Calculated properties

Q: What does DFT (r2SCAN) give for Ti4C2SnP (P-6m2)?
A: The resistivity from phonons at 300 K (in the basal plane) is 15.22 μΩ cm, the resistivity from phonons at 300 K (along c) is 50.80 μΩ cm, the electron-phonon coupling constant λ is 0.178 and the electrons' mean free path at 300 K is 12.56 nm.

Task: estimate the rVV10 result for Ge2Bi2TeSe5 (Cm).
Answer: shear modulus (Hill average) 13.13 GPa, Young's modulus (Hill average) 34.10 GPa, highest zone-centre vibration of the computed cell 289.4 cm⁻¹, energy of mixing from GeBiTe3 and GeBiSe3 in the P-31m structure 2.609 meV/atom and Poisson's ratio (Hill average) 0.298

Q: What does hybrid DFT (HSE06) give for CuPdAs (P4/nmm)?
A: The formation energy is -0.2 eV/atom.

Task: estimate the DFT-PBEsol result for ordered LiBa0.5Sr0.5P (Imm2).
Answer: volume 23 Å³/atom

Task: estimate the WC result for Mo3Ag (P2/m) (remark: without LO-TO splitting).
Answer: highest zone-center phonon frequency 239 cm-1

Q: What does DFT (LDA) give for AlIn2Se2S2 (C2/m)?
A: The volume is 21 Å³/atom.

Q: What does DFT-PBEsol give for LaFeGa5 (P4/mmm) (remark: not the ground state; doubtful)?
A: The bulk modulus is 89 GPa.

Task: estimate the DFT (r2SCAN) result for Sr2LuAsO6 (Fm-3m).
Answer: mean electron effective mass 0.38 m_e

Task: estimate the optB86b-vdW result for Ba2Ni2SnSbGe4 (Amm2).
Answer: theoretical band gap 0.0 eV

Q: What does PET-OMat-S (machine-learned potential) give for Ti6Al2N (P-3m1) (remark: without LO-TO splitting)?
A: The highest zone-center phonon frequency is 548 cm-1.

Task: estimate the MACE-MPA-0+D3(BJ) (machine-learned potential) result for SbAsO4 (I4_1/a) (remark: doubtful: the cell is unstable against strain in DFT).
Answer: elastic constant C11 183.5 GPa, elastic constant C12 159.3 GPa, elastic constant C13 102.5 GPa, elastic constant C33 181.9 GPa and elastic constant C44 -202.0 GPa

Task: estimate the hybrid DFT (HSE06) result for Ni2AgZn (P4/mmm) (6 GPa).
Answer: theoretical band gap 0.0 eV

Q: What does r²SCAN+D4 give for Hg3ZnTe4 (Amm2) (at 2 GPa)?
A: The volume is 32 Å³/atom.

Task: estimate the HSE06+D3(BJ) result for WSSe (P-3m1) (-0.8% biaxial strain in the (0001) plane).
Answer: theoretical band gap 1.4 eV
Experiment gives WSSe (P3m1) an optical gap of 1.9 eV (film, 1 layer, 0 K, photoluminescence).

Task: estimate the DFT-PBEsol result for Mg6CdO7 (R-3m).
Answer: long-wavelength refractive index (mean over directions) 1.895 and birefringence (extraordinary less ordinary index) -0.001

Task: estimate the optPBE-vdW result for KCdSbCl6 (P312).
Answer: elastic constant C33 18.75 GPa, elastic constant C44 7.93 GPa, Poisson's ratio (Hill average) 0.349, longitudinal speed of sound in a polycrystal 3.085 km/s, transverse speed of sound in a polycrystal 1.486 km/s and elastic Debye temperature 158.7 K

Q: What does DFT (r2SCAN) give for LaNiRuSn2 (I-4m2)?
A: The formation energy is -0.4 eV/atom.

Task: estimate the PET-OMAD-S (machine-learned potential) result for ordered W0.5Mo0.5Ge0.5Si1.5 (Cm).
Answer: shear modulus (Hill average) 155.2 GPa, Young's modulus (Hill average) 370.2 GPa, Poisson's ratio (Hill average) 0.193, longitudinal speed of sound in a polycrystal 6.800 km/s, transverse speed of sound in a polycrystal 4.194 km/s and elastic Debye temperature 575.7 K

Q: What does DFT-PBEsol give for NbCu2Zn3 (P4/mmm)?
A: The phonon-limited resistivity at 300 K is 12 μΩ cm.

Task: estimate the DFT-PBEsol result for ZnSe (Fm-3m).
Answer: density of states within about 0.2 eV of the Fermi level 0.346 states/eV per atom, mean Fermi velocity 5.021 10⁵ m/s and energy relative to the zinc blende structure 256.8 meV/atom

Task: estimate the DFT-PBEsol result for NaCuC2 (P4/mmm).
Answer: volume 17 Å³/atom

Q: What does DFT (r2SCAN) give for TiNi5 (Cmmm) (remark: without LO-TO splitting)?
A: The highest zone-center phonon frequency is 281 cm-1.

Task: estimate the DFT-PBEsol result for MgCd2Zn4O7 (Cm) (biaxially strained by +1% in the (001) plane).
Answer: theoretical band gap 0.5 eV

Task: estimate the DFT (r2SCAN) result for magnesium thioaluminate (P-42m) (remark: without LO-TO splitting).
Answer: highest zone-center phonon frequency 491 cm-1